Compound & Space group & Method & Remark & Mean atomic volume [Å3/atom] & measured \\
\hline
NbW$_{2}$CrN$_{2}$ & P4mm, No. 99 & PBEsol & - & 11.7 & - \\
RhAgTe$_{4}$ & P2/m, No. 10 & r²SCAN & - & 27.1 & - \\
Al5GaSi6P6 & Cm & PET-OMat-S (machine-learned potential) & - & 20.8 & - \\
VCu2 & Cmcm & PBEsol & - & 12.0 & - \\
VCr$_{5}$Pd$_{2}$ & P$\bar{4}$m2, No. 115 & r²SCAN & - & 12.6 & - \\
K2SnF6 & P-3m1 & SevenNet-l3i5 (machine-learned potential) & - & 16.5 & - \\
SrGa$_{2}$Al & Pnma, No. 62 & PET-OMat-S (machine-learned potential) & - & 23.4 & - \\
KInF$_{3}$ & R$\bar{3}$, No. 148 & SevenNet-l3i5 (machine-learned potential) & - & 19.5 & - \\
La3Pt4Ge2Si2 & Immm & MACE-MPA-0 (machine-learned potential) & - & 21.1 & - \\
InGaSSe & Cm & r2SCAN+D3(BJ) & - & 24.1 & - \\
TaAu$_{5}$ & C2/m, No. 12 & EAM (force field) & doubtful: it relaxed to a cell whose proportions differ from the given one's by over 8% & 17.4 & - \\
Pb$_{3}$SnSe$_{3}$Te & P4mm, No. 99 & PET-OMat-S (machine-learned potential) & - & 31.1 & - \\
In$_{2}$GeS$_{5}$ & P1, No. 1 & r²SCAN & - & 28.3 & - \\
YB2C2 & I4/mcm & PET-OMAD-S (machine-learned potential) & - & 10.0 & - \\
Mg₃SnSTeSe₂ & Cm & r²SCAN & - & 23.2 & - \\
Rb2ZrCl2I4 & C2/m & HSE06 & - & 40.6 & - \\
NbAu$_{8}$ & I4/mmm, No. 139 & PBEsol & - & 17.1 & - \\
TaMn$_{2}$Al & Fm$\bar{3}$m, No. 225 & SevenNet-0 (machine-learned potential) & - & 13.5 & - \\
NiS & P4$_{2}$/mmc, No. 131 & r²SCAN & - & 15.6 & NiS (R3m): volume 14.02 Å³/atom (diffraction) \\
IrRh$_{2}$ & I4$_{1}$/amd, No. 141 & r²SCAN & - & 13.9 & - \\
Ba$_{2}$Sr$_{2}$O$_{3}$ & Cmm2, No. 35 & r²SCAN & - & 29.1 & - \\
TiTaIn$_{2}$ & P4/mmm, No. 123 & PBEsol & - & 18.6 & - \\
Sc$_{3}$CoRh$_{2}$Pt$_{6}$ & C2/m, No. 12 & PBEsol & - & 14.9 & - \\
Ba$_{3}$O$_{2}$ & I4$_{1}$md, No. 109 & r²SCAN & - & 37.1 & - \\